Computed values

Within CHGNet 0.3.0 (machine-learned potential), Al$_{4}$InAsSb$_{4}$ (R3m) is found to have a cell volume per atom of 30 Å3/atom. Within DFT-PBEsol, cadmium arsenide (CdAs$_{2}$) (I4$_{1}$22) is found to have a wavenumber of the lowest-lying optical phonon at the Brillouin zone centre (negative if imaginary) of 49.84 cm^-1, a direction-averaged lattice contribution to the thermal conductivity at 300 K of 3.034 W m⁻¹ K⁻¹, a 300 K lattice thermal conductivity (LTC) transverse to the c axis of 2.261 W m⁻¹ K⁻¹, a lattice thermal conductivity parallel to c (300 K) of 4.579 W m⁻¹ K⁻¹ and a Tr(κ$_{L}$)/3 at 300 K with zero isotopic mass variance of 3.050 W m⁻¹ K⁻¹. TiSi$_{3}$C$_{4}$ (P3m1) was studied in GAM, where its bulk modulus equals 194 GPa. Al$_{8}$PAs$_{6}$Sb (R3m) was studied in DFT-r2SCAN, where its calculated lowest direct bandgap equals 1.247 eV. tin silicide (SnSi$_{7}$) (Amm2) (+2.25% uniaxial strain along [001], other dimensions held) was studied in B3PW91, where its calculated band gap E$_{g}$ equals 1.2 eV. Within DFT-HSE06, barium vanadium zinc fluoride (BaVZnF$_{6}$) (P312) is found to have a D$_{calc}$ of 4.231 g/cm^3, an average nearest-neighbor distance of 2.115 Å, an a-axis lattice constant of 5.479 Å, a c-axis length of 5.551 Å and a mean distance between the barium site and the 6 closest atoms of 2.615 Å. Within DFT-r2SCAN, VCuAu2 (I-4m2) (remark: not the ground state) is found to have a D$_{calc}$ of 13.66 g/cm^3, an average nearest-neighbor distance of 2.778 Å, an a-axis lattice constant of 3.928 Å, a c-axis length of 8.010 Å and a mean distance between the gold site and the 12 closest atoms of 2.796 Å. strontium scandium bismuth oxide (Sr$_{2}$ScBiO$_{6}$) (I4/m) was studied in DFT-HSE06, where its calculated lowest direct bandgap equals 3.673 eV. Within DFT-HSE06, potassium sodium thallium bromide (KNa$_{2}$TlBr$_{4}$) (P2/m) is found to have a cell volume per atom of 32 Å3/atom. H$_{4}$SnNI$_{3}$ (R3) was studied in GAM (remark: doubtful), where its total (electronic + ionic) dielectric constant equals 9. H$_{6}$O$_{2}$ICl (R3m) (-2% biaxial strain in the (0001) plane) was studied in HSE12s, where its calculated band gap E$_{g}$ equals 5.6 eV. Within DFT-PBEsol, NaAgS (F-43m) is found to have a bulk modulus of 50 GPa. SrGe4O9 (C2) was studied in DFT-HSE06, where its Debye temperature from elastic constants equals 487.2 K. Within WC, intermetallic ZrHfRu$_{2}$ (P4/mmm) (on the lattice of ZrTaRu2) is found to have a DOS within ~0.2 eV of E$_{F}$ of 0.355 states/eV per atom and a mean Fermi velocity ⟨v$_{F}$⟩ of 5.025 10⁵ m/s. RbKF2 (Fm-3m) was studied in DFT-r2SCAN (remark: without LO-TO splitting), where its highest phonon wavenumber at q = 0 (without LO–TO splitting) equals 201 cm^-1. Within r²SCAN+SOC, magnesium iron oxide (MgFeO$_{4}$) (Pnc2) is found to have a net spin moment of 0.3 μB/atom. Within DFT-HSE06, half-Heusler TaCoSn (F-43m) (remark: without LO-TO splitting) is found to have a highest phonon wavenumber at q = 0 (without LO–TO splitting) of 267 cm^-1. Within PET-MAD-S 1.6 (machine-learned potential), CdHg6S7 (R3m) is found to have a cell volume per atom of 26 Å3/atom. tungsten selenide (WSe$_{3}$) (Pm$\bar{3}$m) (+2.4% biaxial strain in the (001) plane, other dimensions held) was studied in r²SCAN+SOC (remark: doubtful), where its ΔE vs. the undeformed cell equals 19.07 meV atom⁻¹. zinc zirconium nitride (ZnZr$_{3}$N) (Pmmm) was studied in DFT-HSE06, where its cell volume per atom equals 18 Å3/atom. Al$_{4}$InSb$_{3}$As$_{2}$ (I$\bar{4}$m2) was studied in MS1, where its harmonic average of the effective mass of holes over crystal directions equals 0.203 m0. MoFr$_{2}$OI$_{5}$ (I4mm) (-1.5% uniaxial strain along [110]) was studied in DFT-r2SCAN (remark: not the ground state), where its net spin moment equals 0.1 μB/atom. TlPS$_{2}$TeSe (P1) was studied in DFT-PBEsol (remark: doubtful), where its electron effective mass m* equals 0.14 m0. Within DFT-HSE06, cobalt silicide (Co$_{2}$Si) (P$\bar{6}$2m) is found to have a cell volume per atom of 11 Å3/atom. In experiments on Co2Si (Pnma), the volume is 10.89 Å³/atom (diffraction).